Calculated properties

Within DFT (r2SCAN), In$_{2}$As in P6$_{3}$/mmc is found to have a volume of 23.9 Å³/atom.
Sc$_{2}$Co$_{5}$NiB$_{4}$ in Cmmm was studied in MACE-MPA-0 (machine-learned potential), where its volume equals 10.2 Å³/atom.
Within DFT (PBEsol), HgInPTe in R3m (-1.5% biaxial strain in the (10-10) plane) is found to have a volume of 29.0 Å³/atom.
PbCd$_{3}$Se$_{2}$Te$_{2}$ in Amm2 was studied in PET-MAD-S 1.6 (machine-learned potential), where its volume equals 32.7 Å³/atom.
Within hybrid DFT (HSE06), LaAuSe$_{2}$ in Pnnm is found to have a volume of 28.9 Å³/atom.
Within DFT (PBEsol), MoV$_{2}$ in I4$_{1}$/amd is found to have a volume of 13.9 Å³/atom.
LaLu$_{3}$S$_{4}$TeSe in P1 was studied in PET-OMAD-S (machine-learned potential), where its volume equals 28.1 Å³/atom.
Pd$_{5}$SnP in P4/mmm was studied in SevenNet-0 (machine-learned potential), where its volume equals 16.0 Å³/atom.
HfPtNiGa in P$\bar{6}$m2 was studied in DFT (r2SCAN), where its volume equals 15.7 Å³/atom.
Within DFT (r2SCAN), ScHfTi$_{2}$P$_{2}$ in I4mm is found to have a volume of 16.3 Å³/atom.
Ta$_{3}$Pd$_{2}$ in I4/mmm was studied in hybrid DFT (HSE06), where its volume equals 16.7 Å³/atom.
Within r²SCAN+D3(BJ), Hg$_{2}$Br$_{3}$I in Cm is found to have a volume of 34.4 Å³/atom.
ScCu4Au in F-43m was studied in DFT (r2SCAN), where its volume equals 13.7 Å³/atom.
TiNbVW in F-43m (at 4.5 GPa) was studied in DFT (PBEsol), where its volume equals 15.2 Å³/atom.
Within DFT (PBEsol), Ni5Sn in Cmmm is found to have a volume of 11.7 Å³/atom.
Within PET-OMat-S (machine-learned potential), MnFe$_{5}$Al$_{3}$ in Fmm2 is found to have a volume of 11.5 Å³/atom.
zinc tin diphosphide (ZnSnP$_{2}$) in P$\bar{4}$m2 ((001) plane strained biaxially by +0.8%) was studied in DFT (PBEsol), where its volume equals 22.4 Å³/atom.
SnPb$_{5}$Te$_{6}$ in P$\bar{3}$1m was studied in DFT (r2SCAN), where its volume equals 35.0 Å³/atom.
Within DFT (r2SCAN), W$_{2}$CoNi in Pmm2 is found to have a volume of 12.9 Å³/atom.
AlVO4 in Fd-3m was studied in DFT (r2SCAN), where its volume equals 10.9 Å³/atom.
Within HISS, TiNb$_{2}$MoN$_{4}$ in Pmm2 is found to have a volume of 9.9 Å³/atom.
ZrNbAs in I4/mmm ((001) plane strained biaxially by +0.8%) was studied in TM, where its volume equals 18.4 Å³/atom.
Within DFT (r2SCAN), TaNb2Sb3 in Imm2 (at 6 GPa) is found to have a volume of 20.4 Å³/atom.
dialuminum triselenide (Al$_{2}$Se$_{3}$) in Cc ((001) plane strained biaxially by +1%) was studied in DFT (PBEsol), where its volume equals 24.9 Å³/atom. Experiment gives unstrained Al2Se3 (Cc) a volume of 24.63 Å³/atom (diffraction).